Computed values

AlGaIn6N8 in P3m1, No. 156, -3% uniaxial strain parallel to [0001] | PBE+D4 | CBM effective mass: 0.07 m_e
GeO2 in P6222, at 6 GPa | PW91 | volume: 16.0 Å³/atom [experiment: GeO2 (P42/mnm) at ambient pressure: volume = 9.20 Å³/atom (diffraction)]
Mn2CaSrO6 in P4/mmm, No. 123 | PBE+rVV10L (remark: not the ground state; doubtful: it includes the strain energy of another functional's geometry) | enthalpy of formation: -2.31 eV atom⁻¹
AlNiIrRh in R3m, No. 160 | SevenNet-l3i5 (machine-learned potential) | enthalpy of formation: -0.33 eV atom⁻¹
MoW2O9 in P-3m1, No. 164, +1.6% uniaxial strain parallel to [0001] | CHGNet 0.3.0 (machine-learned potential) | volume: 14.4 Å³/atom
Zr2SrCaO6 in P4/mmm, No. 123 | r2SCAN (remark: doubtful) | directionally averaged hole effective mass (harmonic mean): 1.285 m_e
BiGaPb6 in R-3m, No. 166 | PET-OMat-S (machine-learned potential) (remark: without LO-TO splitting) | ω_max(Γ): 63 cm^-1
MoNbS4 in P-6m2, No. 187 | LDA (remark: without LO-TO splitting) | ω_max(Γ): 450 cm^-1
BiSnMn in Fmmm, No. 69 | r2SCAN (remark: doubtful: it includes the strain energy of another functional's geometry) | enthalpy of formation: 0.08 eV atom⁻¹
BiRb6As in P4/mmm, No. 123, at p = 1.5 GPa | PBE+D3(BJ) (remark: doubtful) | directionally averaged hole effective mass (harmonic mean): 0.882 m_e
AgAl4 in P-6m2, +2% biaxial strain in the (11-20) plane, other dimensions held | PET-MAD-S 1.6 (machine-learned potential) | strain energy: 7.735 meV atom⁻¹ | avg. in-plane stress (+ = tension): 3.648 GPa
WNb3O8 in C2/m, No. 12 | SevenNet-0 (machine-learned potential) (remark: doubtful: it relaxed to a cell whose proportions differ from the given one's by over 8%) | volume: 12.4 Å³/atom
gallium monotelluride (GaTe), 2D sheet, in-plane strain: -2%, biaxial | LDA | E_vac − E_VBM: 5.48 eV
Cd2PI in R3m, No. 160, ε_biax = +0.75% in the (0001) plane | PET-OMat-S+D3(BJ) (machine-learned potential) | softest optical mode frequency at q = 0 (negative if unstable): 33.28 cm^-1
PbAg2 in P6/mmm, No. 191 | r2SCAN (remark: doubtful) | electronic DOS in a window of about ±0.2 eV centered on the Fermi energy: 0.290 states/eV per atom | mean Fermi velocity ⟨v_F⟩: 9.255 10⁵ m/s
IrSn2 in Fm-3m, at 2 GPa | optB88-vdW | electronic DOS in a window of about ±0.2 eV centered on the Fermi energy: 0.463 states/eV per atom | mean Fermi velocity ⟨v_F⟩: 7.224 10⁵ m/s